Simulation summary

trigonal RbLa2TaO6 in P-31m, No. 162 / HSE / volume 22 A^3/atom
Rb2CoO3 in Cmcm / r²SCAN+U / calculated minimum vertical gap between the valence and conduction bands 1.82 eV
hexagonal NaCdAs in P63/mmc, No. 194 / r²SCAN+rVV10 / enthalpy of formation -0.4 eV per atom
α-quartz-type boron phosphate / GGA-PBE / volume 10 A^3/atom; vs experiment: volume = 9.48 Å³/atom (diffraction)